EAM (force field) run on cubic NiMo3 (space group Pm-3m) finished: modulus of rigidity (Hill average) = 29.95 GPa, Young's modulus (Voigt–Reuss–Hill average) = 82.08 GPa, second-order elastic constant C11 = 118.6 GPa, second-order elastic constant C12 = 99.12 GPa, second-order elastic constant C44 = 60.68 GPa, ν (Hill average) = 0.370
rev-vdW-DF2 run on trigonal ordered WSe0.5Te1.5 (space group P3m1) finished: V/N = 24.2 Å^3/atom
PBEsol run on tetragonal Ni3Co2Fe3 (space group P-4m2) finished: E_form = -0.02 eV per atom
LDA run on tetragonal Pb5OS4 (space group I4/mmm) finished: E_form = -0.63 eV per atom
PBE run on tetragonal MnBaSb2 (space group I4/mmm) finished: largest single-site spin moment (m_max) = 4.393 Bohr magnetons; vs lab value: ordered moment = 3.95 μB (for Mn, at 4 K, by neutron diffraction, on a single crystal)
PBE run on tetragonal TiSnPb2O6 (space group P4/mmm) finished: calculated direct band gap = 1.838 eV
rev-vdW-DF2 run on trigonal GeY2Sb2Te7 (space group P3m1), biaxial ε∥ = -3%, (0001) plane finished: strain perpendicular to the (0001) plane = 2.259 %
GLLB-SC run on orthorhombic ordered AlAs0.5Sb0.5 (space group Pmn2_1), ε_[010] = -1.5%, uniaxial finished: electron band mass = 0.34 m₀